Simulation summary

When Sn5STe4 (I4/mmm) is calculated with PBE, the volume is 31.4 Å³ per atom.

When zinc telluride (ZnTe) (P63mc) (+1.5% [11-20] uniaxial strain) is calculated with PBEsol, the volume is 27.9 Å³ per atom. In the lab, unstrained ZnTe (F-43m) shows a volume of 28.22 Å³/atom (diffraction).

When SnAgIn3 (Cm) is calculated with PBEsol, the enthalpy of formation is 0.02 eV atom⁻¹.

When Ge3Si3N8 (Pm) (shear strain of +3% between the [100] and [010] directions) is calculated with mBJ, the theoretical Eg^dir is 4.444 eV.

We ran PBEsol on calcium fluoride (CaF2) (Fm-3m) (+1% equibiaxial strain in (001), other strain components zero) and found that its directionally averaged hole effective mass (harmonic mean) is 1.971 mₑ.

We ran r2SCAN on Nb2AgCu3 (P3m1) and found that its crystal density is 8.973 g cm⁻³, its ⟨dNN⟩ is 2.671 Å, its a-axis lattice constant is 2.757 Å, its c-axis lattice parameter is 13.62 Å and its average Nb-site bond length (12 nearest neighbors) is 2.804 Å.

We ran SevenNet-l3i5 (machine-learned potential) on Y2LuLaO6 (I-42m) and found that its min. optical phonon freq. at Γ (imag. as negative) is -271.6 cm⁻¹.

When FeCdTe2 (P-4m2) is calculated with PBE, the a-axis lattice constant is 4.465 Å, the c-axis lattice parameter is 6.301 Å, the crystal density is 5.598 g cm⁻³, the ⟨dNN⟩ is 2.677 Å, the shortest bond length from Te to its first coordination sphere is 2.616 Å and the largest Te–ligand distance in the first coordination shell is 2.860 Å.

When Cu3Au-type Ni3Pt is calculated with LAK, the volume is 12.5 Å³ per atom.

When In2PAs (R3m) (+1.5% isotropic strain within the (0001) plane) is calculated with PET-OMat-S (machine-learned potential), the strain energy is 4.616 meV atom⁻¹ and the avg. in-plane stress (+ = tension) is 1.679 GPa.

When gamma-titanium monohydride (P42/mmc) (+1.2% isotropic strain within the (001) plane) is calculated with r2SCAN, the relative change in the (001) interplanar spacing is -1.103 %.

We ran PBE on MnZnSeS (P3m1) (-0.8% isotropic strain within the (0001) plane) and found that its relative change in the (0001) interplanar spacing is 0.639 %.

When TlAgTe (Pnma) is calculated with r2SCAN, the volume is 28.5 Å³ per atom. In the lab, TlAgTe (Pnma) shows a volume of 27.44 Å³/atom (diffraction).

When LuScLa2O6 (Pm) is calculated with r2SCAN (remark: doubtful), the directionally averaged hole effective mass (harmonic mean) is 2.463 mₑ.

We ran MACE-MPA-0 (machine-learned potential) on AuLuGe (P63mc) and found that its volume is 20.2 Å³ per atom. In experiments on AuLuGe (P63mc), the volume is 19.68 Å³/atom (diffraction).

When ZnAu5 (R32) is calculated with PBEsol, the enthalpy of formation is -0.08 eV atom⁻¹.

When Tl2Hf3Mg3 (Amm2) is calculated with LDA, the volume is 20.6 Å³ per atom.

When Cs2SnBr6 (Fm-3m) (on the lattice of Cs2SnI6) is calculated with PBEsol, the bulk modulus is 2 GPa.

When rock-salt ferrous oxide (shear strain of +2.25% between the [110] and [001] directions) is calculated with PBE, the ⟨dNN⟩ is 2.156 Å, the shortest bond length from Fe to its first coordination sphere is 2.156 Å and the largest Fe–ligand distance in the first coordination shell is 2.156 Å.

When Sn2GeSi5 (Pmm2) is calculated with PBE, the bulk modulus is 66 GPa.

We ran PET-OMAD-S (machine-learned potential) on Nb2Ti2ZrN5 (R3m) and found that its volume is 10.3 Å³ per atom.

When BiTaK2O6 (Fm-3m) is calculated with LDA (remark: doubtful), the orientationally averaged electronic relative permittivity εr,∞ is 5.667 and the n_avg (long-wavelength limit, mean over directions) is 2.381.

When AlCoTi4N2 (P-6m2) (-3% [0001] uniaxial strain) is calculated with WC, the volume is 12.0 Å³ per atom.

We ran PBEsol on SnSi4C5 (Imm2) (+0.5% isotropic strain within the (001) plane) (remark: doubtful) and found that its orientationally averaged electronic relative permittivity εr,∞ is 7.758 and its n_avg (long-wavelength limit, mean over directions) is 2.785.